DFT results

When Hg2RbF8 (No. 2) is calculated with r²SCAN, the cell volume per atom is 15.8 Å³ per atom.

We ran HSE on PdMg2K3F9 (No. 164) and found that its theoretical bandgap energy is 4.21 eV.

When La3B4 (No. 71) is calculated with r²SCAN, the average partial charge on lanthanum by Bader partitioning is 1.02 e and the average partial charge on boron by Bader partitioning is -0.76 e.

We ran r²SCAN on Pt4Rh3Co2 (No. 12) and found that its C11 is 368 GPa, its C12 is 181 GPa, its C13 is 150 GPa, its C22 is 314 GPa, its C23 is 200 GPa and its C33 is 389 GPa.

We ran r²SCAN on Al4MgLa (No. 191) and found that its Mg quadrupolar coupling constant CQ (absolute value) is 2.40 MHz, its maximum magnesium nuclear quadrupole resonance (NQR) frequency is 0.719 MHz, its main component Vzz of the EFG tensor at Al is 1.10 ×10²¹ V/m², its asymmetry parameter of the electric field gradient at Al is 0.00, its Al quadrupolar coupling constant CQ (absolute value) is 3.90 MHz and its maximum aluminum nuclear quadrupole resonance (NQR) frequency is 1.17 MHz.

We ran r²SCAN on PdNi2Ge2 (No. 71) and found that its reflectance at 450 nm is 44 %, its reflectance at 550 nm is 50 %, its reflectance at 633 nm is 54 % and its reflectance at 650 nm is 55 %.

When Sr2GeSe3 (C2/c) is calculated with r2SCAN+rVV10, the ΔHf is -1.60 eV atom⁻¹.

We ran r2SCAN+rVV10 on C12H12O6P2Pb (C2/c) and found that its occupation n_2p per C atom is 2.9, its centre of gravity of the occupied C 2p states with respect to the top of the valence band is -3.72 eV, its occupation n_3p per P atom is 1.3, its centre of gravity of the occupied P 3p states with respect to the top of the valence band is -5.26 eV, its occupation n_2p per O atom is 5.0 and its centre of gravity of the occupied O 2p states with respect to the top of the valence band is -2.84 eV.

We ran r2SCAN shifted to the HSE06 gap on ordered Ge0.4375Si0.5625 (No. 1) and found that its theoretical optical absorption onset relative to Eg is 1.22 eV, its photon energy hν at the 10 per micron onset of direct absorption is 2.71 eV, its linear absorption coefficient (direct transitions, 589 nm) is 0.60 per μm and its ideal solar cell efficiency for a 0.5 μm thick absorber with direct absorption only is 10.4 %.

When HfSr3Ge2O9 (No. 164) is calculated with r²SCAN, the ab-plane effective electron mass is 0.30 m_0 and the electron effective mass me* along the c direction is 0.45 m_0.

When SmRu2Ge2 (I4/mmm) is calculated with r²SCAN, the average partial charge on samarium by Bader partitioning is 1.66 e, the average partial charge on ruthenium by Bader partitioning is -0.63 e and the average partial charge on germanium by Bader partitioning is -0.20 e.

We ran HSE on AlCa2GeAs (No. 11) and found that its theoretical direct band gap is 0.32 eV, its theoretical band gap in the presence of spin-orbit coupling is 0.30 eV and its theoretical smallest direct gap including spin–orbit coupling (SOC) is 0.30 eV.

When Zn3Ag2Hf (No. 123) is calculated with r²SCAN, the nearest-neighbour Ag–Zn distance is 2.72 angstrom and the nearest-neighbour Hf–Zn distance is 2.88 angstrom.

When AlSr3P3 (No. 64) is calculated with r2SCAN+SOC, the valence-band spin splitting is 0.00 meV, the linear spin-splitting coefficient for holes is 0.00 eV Å, the spin-splitting energy ΔE (CB) is 0.00 meV and the linear spin-splitting coefficient of the conduction band is 0.00 eV Å.

When RbPaSnS4 (Imma) is calculated with r2SCAN+rVV10 shifted to the HSE06 gap, the theoretical optical absorption onset relative to Eg is 0.72 eV, the photon energy hν at the 10 per micron onset of direct absorption is 3.07 eV, the linear absorption coefficient (direct transitions, 589 nm) is 0.85 per μm and the ideal solar cell efficiency for a 0.5 μm thick absorber with direct absorption only is 13.7 %.

We ran r²SCAN on ScGdO3 (No. 62) and found that its antiferromagnetic transition temperature is 4.7 K, its magnetic transition temperature (MFA) is 6.5 K, its ΘCW is -5.9 K, its spin-wave bandwidth is 0.50 meV and its speed of the fastest magnons is 0.17 km s⁻¹. When it is measured, the Néel temperature is 2.6 K (by magnetisation and heat capacity, on a single crystal) and the Curie-Weiss temperature is -6 K (approximate, Curie-Weiss fit 1.2-80 K, magnetic susceptibility).